Computed values

r2SCAN meta-GGA predicts that Al₃MnHf₂ [R3̄m, #166] has a root-mean-square Fermi speed ⟨v_F²⟩^(1/2) of 2.15 10⁵ m/s, an a-axis plasma frequency of 1.89 eV, a plasma frequency along the b axis of 1.89 eV and an unscreened plasma frequency along c of 2.80 eV. r2SCAN meta-GGA predicts that ReMo₂AuBi₄O₁₆ [P1, #1] has a mass per unit volume of 7.75 g/cc, a decomposition energy ΔE_d (compound minus competing phases) of 32 meV atom⁻¹ and a cohesive energy per atom of 4.80 eV per atom. r2SCAN+rVV10 predicts that the (1 0 0) surface of TaCuTl₂Te₄ [C2/c, #15] has an ionization energy of 4.63 eV. r2SCAN+D4 predicts that the (112̄2) surface of TeI [P3̄m1, #164] has a surface formation energy of 0.17 J m⁻². r2SCAN meta-GGA gives Au₂MgTm [Fm3̄m, #225] a volume per atom of 19.8 Å3/atom. r2SCAN meta-GGA predicts that rock-salt PbTe [Fm3̄m, #225] has a mass per unit volume of 7.96 g/cc, a decomposition energy ΔE_d (compound minus competing phases) of -297 meV atom⁻¹ and a cohesive energy per atom of 3.05 eV per atom. Experimentally, it has a density of 8.2 g/cm³ (rock salt, 300 K) and a cohesive energy of 465 kJ/mol (heats of formation). the study of adsorption in BEEF-vdW (on RPBE's structures) predicts that the (1 1 0) surface of RuFe₃ [Fm3̄m, #225] (slab: large) has a BEEF-vdW ensemble spread of the N* binding energy of 0.26 eV, a BEEF-vdW ensemble spread of the O* binding energy of 0.21 eV and a spread of the difference between the N* and O* binding energies across the BEEF-vdW ensemble of 0.22 eV. HSE06 hybrid DFT predicts that K3Na3Be4Zn2P6 [C2/m] has a computed min. direct gap of 2.17 eV. HSE06 hybrid DFT predicts that SnTi₃O₈ [C2/m, #12] has a total magnetic moment per atom of 0.00 μB per atom. r2SCAN+rVV10 predicts that the (1 1 0) surface of ZnMgTe₂ [I4̄2d, #122] has a surface formation energy of 0.45 J m⁻². r2SCANh predicts that SnHf₂₂UO₂₄N₁₆ [P1, #1] has a mass per unit volume of 9.03 g/cc. r2SCAN+rVV10 predicts that the (213̄0) surface of Al₃SbTe₆ [P3̄1c, #163] (remark: may be polar) has a surface formation energy of 0.32 J m⁻². HSE06+D3 gives NbSCl [P6₃mc, #186] a computed min. direct gap of 1.75 eV, a computed band-gap energy (incl. SOC) of 1.26 eV, a mass per unit volume of 4.88 g/cc and a decomposition energy ΔE_d (compound minus competing phases) of 62 meV atom⁻¹. r2SCAN meta-GGA predicts that ZrU₂O₄Cl₈ [P1̄, #2] has a modulus of rigidity (G) of 11 GPa and a Young's modulus of elasticity of 27 GPa. r2SCAN meta-GGA predicts that WMoNi2P4 [P-6m2] has a mass per unit volume of 8.05 g/cc, a decomposition energy ΔE_d (compound minus competing phases) of 104 meV atom⁻¹, a cohesive energy per atom of 5.02 eV per atom and an electronic DOS g(E_F) of 0.10 per eV per atom. r2SCAN meta-GGA predicts that the (0 1 2) surface of Ti₁₀O₁₉ [P1̄, #2] has a surface formation energy of 1.06 J m⁻². r2SCAN+rVV10 gives LiHgI3 [P1] a volume per atom of 36.9 Å3/atom. r2SCAN+rVV10 predicts that the (0 0 1) surface of SnTe₃ [P4/mmm, #123] has an electron work function of 4.76 eV. r2SCAN+rVV10 gives the (0001) surface of Re₂Mo₂Ta₄O₂₃ [R32, #155] (remark: the crystal distorts in a learned potential) an ionisation energy I at the semilocal level of 8.90 eV and an E_vac − E_CBM (semilocal DFT) of 7.29 eV. r2SCAN+rVV10 predicts that In₂Se₃ [Cm, #8] (no spin) has a volume per atom of 27.6 Å3/atom. As measured, In2Se3 (R-3m) has a volume of 27.85 Å³/atom (diffraction). r2SCAN meta-GGA gives Ga₂Ni [Pmm2, #25] a modulus of rigidity (G) of 66 GPa and a Young's modulus of elasticity of 168 GPa. r2SCAN meta-GGA predicts that the (101̄4) surface of SrBaO₂ [R3̄m, #166] has an ionisation energy I at the semilocal level of 3.60 eV and an E_vac − E_CBM (semilocal DFT) of 0.57 eV. r2SCAN meta-GGA predicts that the (0001) surface of Ta₃In₂S₆ [P6̄2m, #189] (remark: on (0001), next to In) has an energy barrier for dissociating gaseous H₂ on the surface (r²SCAN) of 2.36 eV, a H₂ dissociation TS energy (r2SCAN) of 2.36 eV and a r2SCAN energy of H₂ fragments coadsorbed on neighboring sites of 0.94 eV. r2SCAN meta-GGA gives LaTi3NbN5 [Cmc21] a total magnetic moment per atom of 0.00 μB per atom.